Cr3P (I-42m), -3% biaxial strain in the (110) plane
functional: GGA-PBE
density of states within about 0.4 eV of the Fermi level: 0.975 states/eV per atom
mean in-plane stress, positive in tension: -15.96 GPa

Cr$_{10}$FeSb$_6$ (P$\bar{3}$1m)
functional: GGA-PBE
volume: 17.4 Å³ per atom

MnCo (Pm-3m)
functional: optB86b-vdW
bulk modulus: 211 GPa

wurtzite AlN (P63mc), +1.5% uniaxial strain along [11-20]
functional: GGA-PBEsol
volume: 10.5 Å³ per atom
measured: unstrained AlN (P63mc): volume 10.43 Å³/atom (diffraction)

Mg$_2$Co$_3$Pd$_3$C$_2$ (P$\bar{4}$m2)
functional: MACE-MPA-0 (machine-learned potential)
remark: without LO-TO splitting
highest zone-center phonon frequency: 482 cm⁻¹

AlVO$_4$ (Cmmm)
functional: MACE-MPA-0+D3(BJ) (machine-learned potential)
bulk modulus: 207 GPa

L12 MnNi$_3$, (111) biaxial strain, ε = -0.5%
functional: r²SCAN
net magnetic moment: 1.37 μB per atom
measured: unstrained MnNi3 (Cu3Au type, Pm-3m): saturation moment per atom 1.1 μB (0 K, ordered state)

ordered Ga$_{0.5}$Al$_{0.5}$Sb (R3m), -1.5% [0001] uniaxial strain
functional: SevenNet-l3i5 (machine-learned potential)
volume: 29.7 Å³ per atom